| Compound | Symmetry | Theory | V/N [Å3/atom] | expt. |
|---|---|---|---|---|
| sinoite (Si₂ON₂) | - | vdW-DF3-opt2 | 11.9 | volume = 11.70 Å³/atom (diffraction) |
| marcasite-type RuAs₂ | - | r²SCAN+D3 | 16.6 | volume = 16.61 Å³/atom (diffraction) |
| ZrSeS | P3m1, trigonal | r²SCANh | 25.4 | - |
| orthorhombic Ta₂CaO₆ | - | PBE | 12.8 | volume = 12.41 Å³/atom (diffraction) |
| alpha-Sm | R-3m | r²SCANh | 35.2 | volume = 33.12 Å³/atom (diffraction) |
| rhombohedral B₄C | R3̄m, rhombohedral | vdW-DF2 | 7.6 | - |
| NaBO₂ | R3̄c, rhombohedral | BLYP | 11.7 | volume = 11.08 Å³/atom (diffraction) |
| K2PdSe10 | Pbam | vdW-DF-cx | 28.2 | - |
| C14 Al₂Zr | P6₃/mmc, hexagonal | r²SCAN+D3 | 17.3 | - |
| alpha-FeBiO₃ | - | HSE06+D3 | 12.1 | volume = 12.40 Å³/atom (10 K, diffraction) |
| Cs₂Ba₃P₄O₁₄ | P2₁2₁2₁, orthorhombic | rVV10 | 17.8 | volume = 17.60 Å³/atom (296 K, diffraction) |
| rock-salt YSb | Fm-3m | RPBE | 30.7 | volume = 29.28 Å³/atom (diffraction) |